DFT results

With GGA-PBEsol, we obtain for Ag1 Ga1 S1 Se1 in I212121 (ε_biax = -2% in the (001) plane) an average electron effective mass of 0.08 mₑ.
With HSE06+D3(BJ), we obtain for As1 B1 Ga1 N1 in P-6m2 a theoretical energy band gap of 0.49 eV.
Calculations on magnesium scandium sulfide thiospinel (initial symmetry I-42d) with DFT-LDA yield a volume of 20.5 Å³ per atom. Experimentally, it has a volume of 21.43 Å³/atom (diffraction).
Calculations on HfSiZr2O8 in I-42m with GGA-PBEsol yield a directional harmonic mean hole mass ⟨1/mh*⟩⁻¹ of 2.010 mₑ.
With GGA-PBEsol, we obtain for C1 O2 Ti2 in I-4m2 a theoretical energy band gap of 0.86 eV.
Calculations on MnCoNi6 in P4/mmm with GGA-PBE yield an a of 3.545 angstrom, a unit cell dimension c of 7.113 angstrom, a theoretical density of 8.660 g/cm3, a ⟨dNN⟩ of 2.487 angstrom, a min. Ni–1NN distance of 2.481 angstrom and a longest Ni bond length in the first coordination shell of 2.541 angstrom.
With MEAM (force field), we obtain for TiN (titanium mononitride) (ε_biax = +3% in the (110) plane) a ΔE vs. the undeformed cell of 32.38 meV atom⁻¹ and an avg. in-plane stress (+ = tension) of 17.17 GPa.
With r²SCAN, we obtain for the titanium niobium tantalum carbide TiNb2TaC4 in P2/m (ε_biax = +0.8% in the (010) plane) an a of 5.479 angstrom, a b lattice parameter of 3.129 angstrom, a unit cell dimension c of 5.488 angstrom, a theoretical density of 8.655 g/cm3, a ⟨dNN⟩ of 2.220 angstrom and a min. Ta–1NN distance of 2.217 angstrom.
With r²SCAN, we obtain for Ag3VO4 (silver orthovanadate) in C2/c (ε_biax = -2.25% in the (001) plane) a static dielectric constant of 10.5. When unstrained Ag3VO4 (C2/c) is measured, the static permittivity is 13 (polycrystal, 92% dense, 298 K, AC impedance spectroscopy).
Calculations on BaSrZr2O6 in Fm-3m with GGA-PBEsol yield a B0 of 164 GPa.
With GGA-PBEsol, we obtain for vacancy-ordered double perovskite cesium hexachlorostannate(IV) a theoretical density of 3.602 g/cm3, a ⟨dNN⟩ of 2.717 angstrom, an a of 10.33 angstrom and a mean bond length between the Cs site and its 12 nearest neighbours of 3.654 angstrom. In experiments on it, a = 10.37 Å (K2PtCl6 type (J1_1)).
With TPSS, we obtain for the scandium indium oxide ScInO3 in R3c (ε_biax = -0.75% in the (10-10) plane) a theoretical energy band gap of 3.03 eV.
With MACE-MPA-0 (machine-learned potential), we obtain for Ru2PtNiSi4 in Pm a formation energy per atom of -0.63 eV/atom.
Calculations on the sodium manganese vanadium oxide Na2MnV2O7 in P-421m with r²SCAN yield a largest local magnetic moment (spin contribution) of 4.420 μB.
Calculations on C1 Si11 in Pm (ε_biax = +0.5% in the (001) plane) with SCAN yield a theoretical energy band gap of 0.00 eV.
With AM05, we obtain for rock-salt sodium iodide (ε_biax = -0.5% in the (111) plane) a theoretical energy band gap of 3.65 eV. In the lab, unstrained NaI (Fm-3m) shows a band gap of 5.86 eV.